Q: What does GGA-PBEsol give for BiGaO3 [R3c]?
A: The density is 9.003 g/cm³, the mean distance to the nearest neighbour is 2.014 Å, the lattice constant a is 5.525 Å, the lattice constant c is 13.68 Å and the mean distance from the Ga site to its 6 nearest neighbours is 2.008 Å.

Task: estimate the GGA-PBE result for HfReS<sub>2</sub>Te<sub>2</sub> [Imm2] ((001) in-plane biaxial strain of +2%, no out-of-plane cell relaxation).
Answer: mean distance to the nearest neighbour 2.554 Å, shortest distance from Hf to its first shell of neighbours 2.441 Å and longest distance from Hf to its first shell of neighbours 2.481 Å

Q: What does GGA-PBE give for VNiP [F-43m] ([001]–[110] shear strain: +2.4%)?
A: The density of states within about 0.2 eV of the Fermi level is 0.852 states/eV per atom, the mean Fermi velocity is 1.799 10⁵ m/s, the spin polarisation near the Fermi level is 57.76 % and the largest spin moment on one atom is 1.503 μB.

Task: estimate the GGA-PBEsol result for BaScIr<sub>6</sub>Si<sub>4</sub> [P6/mmm] (at 3 gigapascals).
Answer: change in volume -1.425 %

Q: What does LDA give for Li<sub>2</sub>CaZrO<sub>4</sub> [P-3m1] (remark: doubtful: the gap is so narrow that the bands may be inverted)?
A: The hole mass (harmonic mean over directions) is 1.436 m_e.

Task: estimate the PBE+D3(BJ) result for W<sub>2</sub>Mo<sub>2</sub>S<sub>7</sub>Se [P3m1] ((0001) plane strained biaxially by -1%).
Answer: strain normal to the (0001) plane 0.355 %

Q: What does LDA give for ordered Hf<sub>0.25</sub>Ti<sub>0.75</sub>Si [Pmmm] (at 2.5 gigapascals)?
A: The density of states within about 0.2 eV of the Fermi level is 0.483 states/eV per atom.

Task: estimate the GGA-PBEsol result for In2Hf2O7 [C2/m] (on the lattice of In2Ge2O7).
Answer: mean distance to the nearest neighbour 1.941 Å and mean distance from the Hf site to its 4 nearest neighbours 1.922 Å

Q: What does vdW-DF2 give for fluorite-type CoSi<sub>2</sub> [Fm-3m] ((001) plane strained biaxially by +1.6%)?
A: The volume is 14 Å³ per atom.
As measured, unstrained CoSi2 (Fm-3m) has a volume of 12.87 Å³/atom (diffraction).

Q: What does MACE-MPA-0 (machine-learned potential) give for Co5Pd2 [C2/m]?
A: The energy of formation is 0.1 eV per atom.

Q: What does TPSS give for FePtB<sub>2</sub> [Pmc2<sub>1</sub>] (fixed FeNiB<sub>2</sub> cell)?
A: The calculated band gap is 0.0 eV.

Task: estimate the r2SCAN+rVV10 result for PbGeSe3 [P3m1] (+1.5% biaxial strain in the (0001) plane) (remark: doubtful: it relaxed to a cell whose proportions differ from the given one's by over 8%).
Answer: calculated band gap 0.0 eV

Q: What does GGA-PBEsol give for Mn<sub>3</sub>Fe<sub>3</sub>Co<sub>2</sub> [P-4m2] (remark: doubtful)?
A: The lattice constant a is 3.956 Å, the lattice constant c is 5.613 Å, the density is 8.512 g/cm³ and the mean distance to the nearest neighbour is 2.407 Å.

Task: estimate the r²SCAN result for PdPtTe<sub>2</sub> [P-3m1] (at 2 gigapascals).
Answer: density of states within about 0.2 eV of the Fermi level 0.479 states/eV per atom

Q: What does WC give for Ru<sub>2</sub>Ni [P-3m1]?
A: The density of states within about 0.2 eV of the Fermi level is 1.387 states/eV per atom and the mean Fermi velocity is 3.650 10⁵ m/s.

Task: estimate the LDA result for WRu<sub>3</sub>O<sub>8</sub> [Pmmm] ((001) plane strained biaxially by +0.5%).
Answer: density of states within about 0.4 eV of the Fermi level 0.704 states/eV per atom, energy relative to the unstrained cell 1.090 meV/atom and mean in-plane stress, positive in tension 3.321 GPa

Task: estimate the GGA-PBE result for Pd<sub>2</sub>NiSi<sub>6</sub> [Immm].
Answer: energy of formation -0.2 eV per atom

Q: What does r²SCAN give for ZnSn<sub>3</sub> [P6<sub>3</sub>/mmc]?
A: The density of states within about 0.2 eV of the Fermi level is 0.451 states/eV per atom.

Task: estimate the MACE-MPA-0 (machine-learned potential) result for Ti<sub>2</sub>WNiSi<sub>4</sub> [Pm] ((100) plane strained biaxially by -2%).
Answer: energy relative to the unstrained cell 7.671 meV/atom and mean in-plane stress, positive in tension -4.424 GPa

Q: What does GGA-PBE give for Heusler Co<sub>2</sub>NiGe [Fm-3m]?
A: The energy of formation is -0.1 eV per atom.

Task: estimate the GGA-PBEsol result for ordered In<sub>0.5</sub>Ga<sub>1.5</sub>O<sub>3</sub> [Cm].
Answer: volume 11 Å³ per atom

Task: estimate the GGA-PBE result for CoNi4Si10 [I4/mmm] (-0.5% biaxial strain in the (001) plane).
Answer: lattice constant a 3.816 Å, lattice constant c 27.25 Å, density 4.809 g/cm³, mean distance to the nearest neighbour 2.332 Å, shortest distance from Si to its first shell of neighbours 2.322 Å and longest distance from Si to its first shell of neighbours 2.743 Å

Q: What does revTPSS give for 2H-GaAs?
A: The calculated smallest direct gap is 0.664 eV.
Experimentally, GaAs (zincblende, F-43m) has a band gap of 1.42 eV (300 K, spectroscopic ellipsometry).

Task: estimate the LDA result for TiSn<sub>3</sub>O<sub>6</sub> [P4/mmm].
Answer: volume 12 Å³ per atom